Simulation summary

1. β-trisilicon tetranitride, (0001)-oriented surface, 4.4 Å slab: rev-vdW-DF2 computed electronic band gap 1.24 eV [experiment: bulk Si3N4 (amorphous): band gap = 5.0 eV (stoichiometric)]
2. Al3GaN4 in P-43m: HSE06@PBE computed electronic band gap 4.63 eV [experiment: Al3GaN4 (alloy, P63mc): band gap = 5.2 eV (film, doped, 295 K, photoluminescence)]